DFT results

Within DFT-PBEsol, InBr (Cmcm) is found to have a bulk modulus of 22 GPa.

ordered Ge0.5Si0.5C (P-6m2, no. 187) was studied in r2SCAN+rVV10, where its bulk modulus equals 88 GPa.

Within DFT-PBE, HfS (Fm-3m) is found to have a bulk modulus of 149 GPa.

Experiment gives Ca2SiO4 (P21/c) a bulk modulus of 103 GPa (powder). Within MACE-MPA-0 (machine-learned potential), Ca2SiO4 (P21/c) is found to have a bulk modulus of 86 GPa.

Within MACE-MPA-0 (machine-learned potential), PdFeMn (Fmm2, no. 42) is found to have a bulk modulus of 111 GPa.

InBi3N4 (Pm-3m, no. 221) was studied in PET-MAD-S 1.6 (machine-learned potential), where its bulk modulus equals 147 GPa.

MoTaTiSi6 (P2, no. 3) was studied in SevenNet-l3i5 (machine-learned potential), where its bulk modulus equals 176 GPa.

In the lab, CeS (Fm-3m) shows a bulk modulus of 82 GPa (powder, isothermal, static compression). CeS (Fm-3m) was studied in DFT-PBEsol, where its bulk modulus equals 100 GPa.

TiRu2PbO6 (R3, no. 146) was studied in CHGNet 0.3.0 (machine-learned potential), where its bulk modulus equals 142 GPa.

GaAl3As3Bi (R3m, no. 160) was studied in PET-MAD-S 1.6+D3(BJ) (machine-learned potential), where its bulk modulus equals 61 GPa.

Cd3Mg3S4Se2 (P3m1) was studied in PET-OMAD-S (machine-learned potential), where its bulk modulus equals 54 GPa.

Ni2PtFe2 (R-3m, no. 166) was studied in MACE-MPA-0 (machine-learned potential), where its bulk modulus equals 183 GPa.